Computed values

Formula & Space group & Case & Method & Remark & Result & measured \\
\hline
La$_3$MgN & Pm-3m & - & Meep, on r2SCAN & - & wire-grid extinction ratio at 365 nm 13.0 dB; wire-grid transmittance at 365 nm 58 % & - \\
Sc$_3$Fe$_2$Si$_3$ & Cmcm & - & r2SCAN & - & shear modulus 85 GPa; Young's modulus 203 GPa & - \\
MgCd$_3$Te$_4$ & Amm2 & - & r2SCANh & - & calculated least direct gap 2.01 eV; calculated band gap with spin-orbit coupling 1.74 eV; density 5.19 g/cm³; energy above competing phases 2 meV/atom & - \\
La2N & R-3m & - & LDA & - & net moment 0.00 μB per atom & - \\
CuGa$_5$Se$_8$ & P-42m & - & r2SCAN & - & electronic permittivity by r2SCAN 7.74 & electronic permittivity 7 (polycrystal, 295 K, Sellmeier fit to ellipsometric refractive index) \\
Cr$_3$BO$_6$ & Pnma & - & Boltzmann equation in r2SCAN & - & share of the lattice thermal conductivity that is tunnelling between modes at 300 K by the Boltzmann equation in r2SCAN 1.68 %; mean width of the phonons, as a share of their frequency, at 300 K by the Boltzmann equation in r2SCAN 0.56 % & - \\
Sc2TeO6 & P321 & - & r2SCAN & - & volume 11.8 Å³ per atom & - \\
ZrTiIr & Imma & - & r2SCAN & - & bulk modulus 185 GPa & - \\
GaAlP$_2$ & P-4m2 & temperature: 300, mass of: Al, mass: 69.7 & Boltzmann equation in r2SCAN, with Al's mass set to 69.7 & - & share of the lattice thermal conductivity that is tunnelling between modes at 300 K by the Boltzmann equation in r2SCAN, with one element's mass changed 0.04 %; share of the heat-carrying phonons' scattering that is by four-phonon collisions at 300 K by the Boltzmann equation in r2SCAN, with one element's mass changed 15.5 %; free path beyond which half of the heat is carried at 300 K by the Boltzmann equation in r2SCAN, with one element's mass changed 870.4 nm; lattice thermal conductivity along a at 300 K by the Boltzmann equation in r2SCAN, with one element's mass changed 104.99 W/(m K); lattice thermal conductivity along b at 300 K by the Boltzmann equation in r2SCAN, with one element's mass changed 104.99 W/(m K); lattice thermal conductivity along c at 300 K by the Boltzmann equation in r2SCAN, with one element's mass changed 104.73 W/(m K) & - \\
Mg$_3$Ga$_3$Al(100) slab & Imm2 & - & r2SCAN & - & work function 3.55 eV & - \\
WMoSi4 & P4/mmm & (110) surface & r2SCAN & - & surface energy 2.37 J/m² & - \\
MgCrP$_2$O$_7$ & C2 & - & r2SCAN+U, with HSE06's ε∞ & - & highest vibration at Γ, with the longitudinal shift 1259 cm⁻¹ & - \\
Ag$_3$Cu$_3$P$_2$S$_8$ & P1 & - & r2SCANh & - & energy of formation -0.35 eV per atom & - \\
Cd$_2$Ge$_2$AsP$_3$ & C2 & - & r2SCAN & - & density 4.83 g/cm³; energy above competing phases 3 meV/atom; cohesive energy 3.03 eV/atom & - \\
SrCa$_5$O$_6$ & C2/m & - & HSE06 & the crystal is unstable & energy given off in reacting with ice 0.92 eV per molecule & - \\
Mn$_3$Pt$_{12}$Ga & P4/mmm & - & r2SCAN & - & density 17.89 g/cm³; energy above competing phases 7 meV/atom; cohesive energy 5.54 eV/atom; states at Fermi level 0.72 per eV per atom & - \\
CsMg$_4$Sb$_2$P & P4/mmm & - & HSE06 & - & calculated band gap 1.35 eV & - \\
Sc$_2$In$_4$O$_9$ & P-3c1 & - & r2SCANh & - & net moment 0.00 μB per atom & - \\
Tb$_3$CuO$_6$ & P-1 & - & r2SCAN+U & - & bulk modulus 150 GPa & - \\
SrRhF6 & P-1 & - & r2SCAN & - & energy of formation -2.72 eV per atom & - \\
MgB2O4 & C2/c & - & HSE06 & - & calculated least direct gap 9.17 eV & - \\
LuCuO$_2$ & R-3m & - & a fit to the RPA's screening (on r2SCAN's bands) & - & inverse range of the screening 1.37 Å⁻¹ & - \\
Ta$_3$Te$_4$Se$_2$ & C2/m & - & r2SCAN+rVV10 & - & volume 25.4 Å³ per atom & - \\
MgHf$_4$N$_5$ & I4/m & - & r2SCAN & - & calculated band gap 0.00 eV & - \\
Chevrel-phase Mo$_3$S$_4$ & - & - & r2SCAN & - & shear modulus 28 GPa; Young's modulus 75 GPa & - \\
SbCl$_5$(11-23) slab & P6$_3$/mmc & - & r2SCAN+rVV10 & - & surface energy 0.10 J/m² & - \\
Ag$_2$TeSe$_2$ & Cmc2$_1$ & - & r2SCAN+rVV10 & - & energy of formation 0.04 eV per atom & - \\
gamma-Y$_2$Si$_2$O$_7$ & - & - & r2SCAN & - & electronic permittivity 3.09; lowest optical vibration at Γ 68 cm⁻¹; highest vibration at Γ, with the longitudinal shift 1151 cm⁻¹ & - \\
La2Ni3ZnSi4 & P-4m2 & spin-orbit: if heavy & anisotropic Eliashberg theory in r2SCAN & - & superconducting temperature by anisotropic Eliashberg theory in r2SCAN, with any correction for spin-orbit coupling 0.3 K & - \\
CaV2(AsO4)2F2 & C2 & - & Boltzmann equation in r2SCAN+U & without scattering by spins & ratio of the best direction's lattice thermal conductivity to the worst's at 300 K by the Boltzmann equation in r2SCAN+U 1.28; lattice thermal conductivity in its worst direction at 300 K by the Boltzmann equation in r2SCAN+U 2.56 W/(m K); mean lattice thermal conductivity in r2SCAN+U at 300 K 2.90 W/(m K) & - \\
Na$_2$CuP & Cmcm & - & DD-r2SCANH with spin-orbit coupling & - & excess of the least direct gap over the band gap by DD-r2SCANH 0.19 eV & - \\
CaPb$_2$RuO$_6$ & R-3 & - & Meep, on r2SCAN & - & wire-grid extinction ratio at 365 nm 7.1 dB; wire-grid transmittance at 365 nm 76 % & - \\